1. Bi$_{3}$SbS$_{2}$Te$_{4}$ (No. 160), biaxial ε$_{∥}$ = -2.4%, (0001) plane: HSE06+D3 theoretical band gap E$_{g}$ 1.2 eV
2. K$_{2}$SnHfSe$_{4}$ (No. 74): BEEF-vdW theoretical band gap E$_{g}$ 0.5 eV
3. Ag$_{2}$Bi$_{2}$O$_{2}$SSe (No. 99): GW (G0W0@r2SCAN) theoretical band gap E$_{g}$ 1.0 eV
4. CdB$_{2}$O$_{4}$ (No. 87), at the lattice parameters of MgB$_{2}$O$_{4}$: r2SCAN0 theoretical band gap E$_{g}$ 5.7 eV
5. Al$_{3}$W$_{3}$Mo$_{2}$ (No. 35): HSE theoretical band gap E$_{g}$ 0.0 eV
6. ZnCN$_{2}$ (No. 166): revM11 theoretical band gap E$_{g}$ 8.6 eV [experiment: ZnCN2 (I-42d): band gap 4.32 eV (indirect gap)]
7. AsCl$_{3}$ (No. 148), under 6 GPa pressure: evGW0@r2SCAN theoretical band gap E$_{g}$ 5.0 eV
8. LiS$_{2}$ (No. 205): DFT-LDA theoretical band gap E$_{g}$ 0.0 eV
9. LiH3NCl (P21): DD-RSH-CAM theoretical band gap E$_{g}$ 9.0 eV
10. PbZn2O3 (Immm), at 2.5 GPa: HSE theoretical band gap E$_{g}$ 2.7 eV
11. PdNi$_{3}$S$_{4}$ (No. 215): HSE theoretical band gap E$_{g}$ 0.0 eV
12. Au5Ga3 (P4/mmm), on the lattice of Au5Al3: r²SCAN theoretical band gap E$_{g}$ 0.0 eV
13. Li2ScAlO4 (R-3m): HSE theoretical band gap E$_{g}$ 4.9 eV
14. MnCo$_{3}$Al$_{2}$ (No. 164), uniaxially strained by -1.5% along [0001]: r²SCAN theoretical band gap E$_{g}$ 0.0 eV
15. HfC (No. 225), at the lattice parameters of TiC: r²SCAN theoretical band gap E$_{g}$ 0.0 eV
16. CuPt$_{2}$AgAl$_{4}$ (No. 65), at the lattice parameters of CuPt$_{2}$NiAl$_{4}$: GGA-PBEsol theoretical band gap E$_{g}$ 0.0 eV
17. SrTeF$_{6}$ (No. 12): HSE12 theoretical band gap E$_{g}$ 6.1 eV
18. anti-CdCl2-type Cs2O (R-3m), +3% biaxial strain in the (0001) plane: GW (G0W0@PBE) theoretical band gap E$_{g}$ 1.5 eV [experiment: unstrained Cs2O (R-3m): band gap 2.0 eV]
19. Zr$_{2}$FeAl$_{3}$ (No. 194): HSE (remark: not the ground state) theoretical band gap E$_{g}$ 0.0 eV
20. LiVPtZn (No. 216), at the lattice parameters of LiNbPtZn: GGA-PBEsol (remark: doubtful: the gap is so narrow that the bands may be crossed or inverted) theoretical band gap E$_{g}$ 0.0 eV
21. PdAu$_{4}$Ag$_{3}$ (No. 139), biaxial ε$_{∥}$ = -1.2%, (001) plane: r²SCAN theoretical band gap E$_{g}$ 0.0 eV
22. Nb$_{2}$IrAl$_{5}$ (No. 12): v2-sregTM theoretical band gap E$_{g}$ 0.0 eV
23. Rh$_{2}$Zn$_{3}$Pt$_{3}$ (No. 21): HSE theoretical band gap E$_{g}$ 0.0 eV
24. ScTa$_{3}$ (No. 225): AM05 theoretical band gap E$_{g}$ 0.0 eV